Calculated properties

According to r2SCAN, NaSr3SbO6 [C2, monoclinic] has a cell volume per atom of 16.8 Å³/atom.
According to r2SCAN, ZnUO4 [P2_1/c, monoclinic] has a net magnetic moment μ of 0.00 μB per atom.
At the HSE06 level, KAgZnSiO4 [Pc, monoclinic] shows a calculated energy band gap of 3.34 eV.
According to HSE06, MgHg2O2 [R-3m, rhombohedral] has a calculated energy band gap of 1.05 eV.
According to r2SCAN, Fe5Al6 [Immm] has a formation energy of the most stable exchange antisite pair of 0.77 eV.
At the r²SCAN+rVV10 level, Mg2SnSe4 [P2/m] shows an enthalpy of formation of -1.01 eV atom⁻¹.
At the r2SCAN level, KTi13Ta3C11O8 [P3m1, trigonal] shows a ρ of 5.36 g/cm^3, an energy relative to the most stable decomposition products of 93 meV per atom, an E_coh of 7.03 eV atom⁻¹ and a N(EF) of 0.27 per eV per atom.
At the r2SCAN level, ScPt5Ga2 [I4/mmm, tetragonal] shows a modulus of rigidity (G) of 76 GPa and a modulus of elasticity in tension of 204 GPa.
According to r2SCAN, KSrTiTaN4 [P4/nmm, tetragonal] has a net magnetic moment μ of 0.00 μB per atom.
At the r2SCAN level, La23Pt7Cd4 [P6_3mc, hexagonal] (remark: the magnetic order is undecided) shows a net magnetic moment μ of 0.00 μB per atom.
According to r2SCAN, the (0001) surface of NiPtSn [P6_3/mmc, hexagonal] has an energy of hydrogen adsorption with the regularized-restored SCAN (r²SCAN) functional of 0.05 eV.
According to r2SCAN, Cs3GdLu2O6 [P6_3/mcm, hexagonal] has a bulk modulus K of 89 GPa.
According to a hydrogen-like model (on r²SCAN+rVV10's band mass), interstitial H in MgSn5Si4Te12 [P312] (remark: a hydrogen-like estimate) has an EA − EV of 0.00 eV and an energy separation between the deepest defect level and the nearest band edge of 0.00 eV.
At the r²SCAN, quasi-harmonic to first order level, Ta4Ag3Al4C2 [P-3m1, trigonal] shows a thermal expansion coefficient along the c axis at 300 K calculated with r2SCAN of 10.9 ppm/°C.
According to r²SCAN+rVV10, the (010) surface of In2Ga4S9 [Cmc21] has a semilocal IP of 6.90 eV and an EA (semi-local DFT) of 4.72 eV.
At the r²SCAN+rVV10 level, the (110) surface of Mg8MoSn7Sb16 [P-4] shows a γ_surf of 0.64 J/m^2.
At the r²SCAN+D4 level, ErCl2 [P6_3/mmc, hexagonal] shows a bulk modulus K of 25 GPa.
At the HSE06 level, Zn2SbN3 [Imm2, orthorhombic] shows a calculated Eg^dir of 1.00 eV and a calculated fundamental gap including spin–orbit effects of 0.96 eV. Measurements on Zn2SbN3 (alloy, P63mc) find a band gap of 1.55 eV (film, 4.25 K, near-band-edge photoluminescence).
At the r²SCAN+rVV10 level, ordered In0.5Al0.5N [Pmc2_1, orthorhombic] shows a cell volume per atom of 12.7 Å³/atom.
According to r2SCAN, Hf6N [P-31m, trigonal] has a net magnetic moment μ of 0.00 μB per atom.
At the r2SCAN level, MgCrO4 [P3_121, trigonal] shows a ρ of 2.40 g/cm^3, an energy relative to the most stable decomposition products of 92 meV per atom and an E_coh of 4.95 eV atom⁻¹.
At the vdW-DF-cx level, Hf2Bi2N [R-3m, rhombohedral] shows a cell volume per atom of 21.0 Å³/atom.
According to r2SCAN, FeSi2 [Cmce, orthorhombic] has a bulk modulus K of 197 GPa. As measured, it has a bulk modulus of 243.5 GPa.
At the the study of a defect (r²SCAN, against HSE06's band edges, with one trapped carrier's self-interaction removed) level, the point defect Na(Sr) in Sr3TiGe2O9 [P-3m1, trigonal] shows a formation energy of the defect with the Fermi level at mid-gap, under growth conditions that favour it of 0.24 eV.
At the r²SCAN+rVV10 level, COS [R3m, rhombohedral] shows a cell volume per atom of 20.3 Å³/atom.
According to r²SCAN+rVV10, Cs3Cu2Cl5 [Pnma, orthorhombic] has a cell volume per atom of 30.6 Å³/atom. When it is measured, the volume is 31.67 Å³/atom (diffraction).
At the r²SCAN+U level, Ni7Co2O10 [P-1, triclinic] shows a ρ of 6.50 g/cm^3 and an energy relative to the most stable decomposition products of 66 meV per atom.
At the r2SCAN level, ZrTi2N3 [Fddd] shows a cell volume per atom of 10.4 Å³/atom.
At the HSE06 level, GeTa2O6 [C2/c, monoclinic] shows a calculated Eg^dir of 3.39 eV.
At the r²SCAN+rVV10 level, LiGaO2 [Pnma, orthorhombic] shows a ρ of 4.36 g/cm^3, an energy relative to the most stable decomposition products of 58 meV per atom and an E_coh of 4.78 eV atom⁻¹. In experiments on LiGaO2 (orthorhombic, class 2mm, Pna21), the density is 4.19 g/cm³.
According to r²SCAN+rVV10, Ca2V2O7 [P-1, triclinic] has a net magnetic moment μ of 0.00 μB per atom.
According to r²SCAN+rVV10, the (10-14) surface of KLaS2 [R-3m, rhombohedral] has a γ_surf of 0.51 J/m^2.